Calculated properties

[r2SCAN] CsErCdTe3 (Cmcm): volume per atom = 38 Å³/atom [lab value: volume 36.59 Å³/atom (293 K, diffraction)]